First-principles data

A (001) slab of GaAl2As3 [Immm] (thickness t = 5.6 Å) was studied in PBEsol, where its workfunction equals 4.7 eV.
A (11-20) slab of Ti2CN [R-3m] (thickness t = 6.1 Å) was studied in vdW-DF, where its workfunction equals 3.4 eV.
Within LDA, a (100) slab of Fe2SeTe [Pmmn] (thickness t = 5.8 Å) is found to have a workfunction of 4.9 eV.
Within PBE+D3(BJ), an Al-for-Si substitution (Al_Si) in a sheet of Si2CO2 (1 out of 8) (remark: doubtful) is found to have a workfunction of 7.3 eV.
Within PBEsol, a (11-20) slab of Sn2SeTe [R-3m] (thickness t = 6.5 Å) is found to have a workfunction of 4.3 eV.
A two-dimensional crystal of NbMoS4 [Cm] (1-layer slab) was studied in LDA, where its workfunction equals 6.3 eV.
The (001) surface of CoS2 [Pa-3] (10.8 Å film) was studied in r2SCAN (remark: doubtful), where its workfunction equals 4.5 eV.
As substituting for Se (site 1 of 4) in a sheet of Sn2GeS2Se4 (12.5% As) was studied in HSE06 (remark: doubtful: the k-mesh, or the interpolation on it, may be too coarse), where its workfunction equals 5.2 eV.
A (110) slab of Fe2Co2PtNi [P4/mmm] (thickness t = 6.1 Å) was studied in PBEsol, where its workfunction equals 4.9 eV.
The (100) surface of Fe2CoNi [Imm2] (7.4 Å film) was studied in PBE, where its workfunction equals 4.2 eV.
A (111) slab of Au3Zn [Pm-3m] (thickness t = 4.6 Å) was studied in PBE, where its workfunction equals 4.8 eV.
A (110) slab of Ru2Co3Si5 [P4/mmm] (thickness t = 4.1 Å) was studied in PBE, where its workfunction equals 4.9 eV.
A (11-20) slab of HfWN2 [P-6m2] (thickness t = 5.8 Å) was studied in PBE, where its workfunction equals 4.1 eV.
Within rSCAN, a sheet of rhombohedral GeSe [R3m] (5 layers) (remark: doubtful) is found to have a workfunction of 5.3 eV. In the lab, GeSe (Pnma) shows a work function of 5.27 eV (photoemission).
Within revPBE, the (110) surface of B2 NiMn [Pm-3m] (10.1 Å film) is found to have a workfunction of 4.3 eV.
Within r2SCAN, a (110) slab of HfTiN2 [P4/mmm] (thickness t = 8.7 Å) is found to have a workfunction of 2.1 eV.
Within SCAN, a two-dimensional crystal of 1T-titanium diselenide [P-3m1] (4L) is found to have a workfunction of 5.5 eV.
A (001) film of CoAl5 (about 13 Å thick ({111} on the underlying cubic axes), with Fe for the outermost Al) was studied in PBEsol, where its workfunction equals 4.7 eV.
A (100) slab of Ni2AlBi [Pmn2_1] (thickness t = 5.9 Å) was studied in LDA, where its workfunction equals 4.7 eV.
Within optB86b-vdW, a (100) film of MnAlGe (about 8 Å thick, with Hf for the outermost Mn) is found to have a workfunction of 3.7 eV.
Within LDA, a (100) slab of B3N2As [C2/m] (thickness t = 5.4 Å) is found to have a workfunction of 5.3 eV.
Within LDA, a (001) slab of TaW2 [Fmmm] (thickness t = 6.7 Å) is found to have a workfunction of 5.1 eV.
A (0001) slab of ReFe3 [P6_3/mmc] (thickness t = 10.0 Å) was studied in r2SCAN (remark: doubtful), where its workfunction equals 5.2 eV.
Within rVV10, a two-dimensional crystal of ScSbSeTe2 [R3m] (3L) (remark: doubtful) is found to have a workfunction of 4.3 eV.
Within optB88-vdW, a (11-20) slab of Nb2CN [P-6m2] (thickness t = 4.5 Å) is found to have a workfunction of 4.3 eV.
Within PBEsol, a (11-20) slab of θ-tantalum nitride (thickness t = 8.8 Å) is found to have a workfunction of 4.5 eV. Measurements on TaN (phase not stated) find a work function of 4.3 eV (film, approximate, gate metal).
A (10-11) slab of 1T-nickel ditelluride [P-3m1] (thickness t = 11.1 Å) was studied in MS2, where its workfunction equals 5.0 eV. Experiment gives NiTe2 (P-3m1) a work function of 4.5 eV (single crystal, (0001) face, 300 K, low-energy cutoff in two-photon photoemission).
A (010) slab of ZrTiN [Cmmm] (thickness t = 15.4 Å) was studied in LDA, where its workfunction equals 3.6 eV.
A (111) slab of body-centered cubic molybdenum (thickness t = 4.5 Å) was studied in PBE, where its workfunction equals 3.9 eV. When it is measured, the work function is 4.36 eV (bcc, single crystal, (111) face).
A (11-20) slab of TaNbFe4Al2 [R-3m] (thickness t = 8.4 Å) was studied in PBE (remark: doubtful), where its workfunction equals 4.5 eV.
A (0001) slab of hcp ruthenium [P6_3/mmc] (thickness t = 6.4 Å) was studied in PBE, where its workfunction equals 5.0 eV. As measured, it has a work function of 5.4 eV ((0001) face).
Within r2SCAN+rVV10, a two-dimensional crystal of TaS2 (tantalum disulfide) [R-3m] (3L) is found to have a workfunction of 5.2 eV. When TaS2 (P63/mmc) is measured, the work function is 5.6 eV.